Simulation summary

## Hf₄CoSi (I422, No. 97)
r2SCAN results
volume: 18.1 Å³/atom

## CdZn2WAs4 (I-42m)
HSE06 results
volume: 24.3 Å³/atom

## 2H-MoTe2 (P63/mmc)
r2SCAN+rVV10+SOC results
volume: 25.7 Å³/atom
experiment: volume 24.96 Å³/atom (diffraction)

## Zr₃TiIn₂C₂ (P3m1, No. 156)
HSE06 results
volume: 17.4 Å³/atom

## MgZn₅O₆ (P31m, No. 157)
LDA results
volume: 11.4 Å³/atom

## TaCu₃ (Pm3̄m, No. 221)
LAK results
volume: 14.2 Å³/atom

## ScTiS (P4/nmm, No. 129)
HISS results
volume: 18.0 Å³/atom

## LiSc₂BiO₆ (R3, No. 146), under 8 GPa
PET-MAD-S 1.6 (machine-learned potential) results
volume: 11.4 Å³/atom

## magnesium germanium nitride (R3m, No. 160), +1% [0001] uniaxial strain
HSE06 results
volume: 11.9 Å³/atom

## TaPt (P4/nmm, No. 129)
PET-OMat-S (machine-learned potential) results
volume: 17.0 Å³/atom

## Hg₃CdSeTe₃ (Pmm2, No. 25)
Stillinger-Weber (force field) results
volume: 32.3 Å³/atom

## Al₃PAsSb (C222, No. 21)
PET-OMat-S (machine-learned potential) results
volume: 24.6 Å³/atom

## GaAlAsSb (P3m1, No. 156), under 2 GPa
PET-OMAD-S (machine-learned potential) results
volume: 24.8 Å³/atom

## Cu₂HgGeTe₂SSe (Cm, No. 8), +1.2% [001] uniaxial strain
HSE06 results
volume: 25.4 Å³/atom

## La₂Ir₂GeSi (P4mm, No. 99)
optB88-vdW results
volume: 21.9 Å³/atom

## Hf₂Ag (I4/mmm, No. 139)
HSE06 results
volume: 20.8 Å³/atom